Computed values

chalcopyrite MgSiN2, (001)-plane biaxial strain: +2.4%, cell clamped out of plane; PBEsol; static dielectric constant: 9.9 [measured: unstrained MgSiN2 (Pna21): static permittivity = 10 (powder)]
CH3F2NOS (space group P-1), -1% biaxial strain in the (100) plane; rVV10; volume: 11.0 Å³/atom
LaZn4Ga2 (space group Cmmm); r²SCAN; density of states within about 0.2 eV of the Fermi level: 0.308 states/eV per atom
CI5NS2 (space group P-1); GAM (remark: doubtful: it includes the strain energy of another functional's geometry); formation energy: 0.08 eV/atom
CaCoNiSi2 (space group Imma); PBEsol; density of states within about 0.4 eV of the Fermi level: 0.606 states/eV per atom; energy relative to the I-4m2 order: -9.952 meV/atom
Sr2CaCl6 (space group Immm); HSE06+D3; volume: 27.1 Å³/atom
VCrPt6 (space group P-6m2); r²SCAN; elastic constant C44: 53.82 GPa; Poisson's ratio (Hill average): 0.358; longitudinal speed of sound in a polycrystal: 4.431 km/s; transverse speed of sound in a polycrystal: 2.081 km/s; elastic Debye temperature: 284.3 K
NbIrCu4 (space group F-43m); HISS; longitudinal speed of sound in a polycrystal: 5.373 km/s; transverse speed of sound in a polycrystal: 2.778 km/s; elastic Debye temperature: 397.9 K
Au5ScS4 (space group P-1); PET-MAD-S 1.6 (machine-learned potential); formation energy: -0.50 eV/atom
cubic BaTiO3 (space group Pm-3m); r²SCAN (remark: without LO-TO splitting); highest zone-center phonon: 472 cm-1 [measured: BaTiO3 (tetragonal perovskite, P4mm): highest zone-centre phonon = 520 cm⁻¹ (powder, 300 K, Raman spectroscopy)]
CrFe5Cu2 (space group I4/mmm); PBEsol+DMFT; largest lasting moment of a d shell in the paramagnet: 1.935 μB; largest instantaneous moment of a d shell: 2.589 μB; mass enhancement of the quasiparticles: 4.412
Ti3In (space group I4/mmm); PBEsol; formation energy: -0.17 eV/atom
C5H5NO3 (space group Pnma), at 1 GPa; r2SCAN+D3(BJ); lowest optical phonon at the zone centre (negative if imaginary): -37.53 cm⁻¹
MgZrZn (space group P4/nmm); PBEsol; lowest optical phonon at the zone centre (negative if imaginary): 70.22 cm⁻¹
CoNi2Cu2Al5 (space group P4mm); r²SCAN; density of states within about 0.2 eV of the Fermi level: 0.287 states/eV per atom; spin polarisation near the Fermi level: -3.56 %; largest spin moment on one atom: 0.857 μB
PtFePdNi (space group P2/m); PBEsol; bulk modulus: 224 GPa
Nb4Ge2BC (space group P312); MACE-MPA-0 (machine-learned potential); shear modulus (Hill average): 92.56 GPa; Young's modulus (Hill average): 238.6 GPa; elastic constant C11: 277.1 GPa; elastic constant C12: 104.0 GPa; elastic constant C13: 163.1 GPa; elastic constant C33: 301.6 GPa
NbAg (space group P4/nmm); HSE06 (remark: doubtful: it includes the strain energy of another functional's geometry); formation energy: 0.27 eV/atom
MgAl2SnO6 (space group P-3m1); r2SCAN+D3(BJ); volume: 11.0 Å³/atom
Na2BePbP2 (space group P3m1), -1% biaxial strain in the (0001) plane; PET-OMAD-S (machine-learned potential); energy relative to the unstrained cell: 1.654 meV/atom; mean in-plane stress, positive in tension: -1.275 GPa
Pd2Co3Ni2 (space group R3m); PBEsol+DMFT; largest lasting moment of a d shell in the paramagnet: 1.494 μB; largest instantaneous moment of a d shell: 1.849 μB; mass enhancement of the quasiparticles: 3.936
Re3S3SeTe2 (space group Cm); r2SCAN+D3(BJ); largest spin moment on one atom: 0.598 μB
WMoSi3C5 (space group R3m); PBEsol; formation energy: 0.20 eV/atom
Mg4Pt3Cd (space group P4/mmm); r²SCAN; density: 10.01 g/cm³; mean distance to the nearest neighbour: 2.757 Å; lattice constant a: 4.284 Å; lattice constant c: 7.184 Å; mean distance from the Cd site to its 12 nearest neighbours: 2.928 Å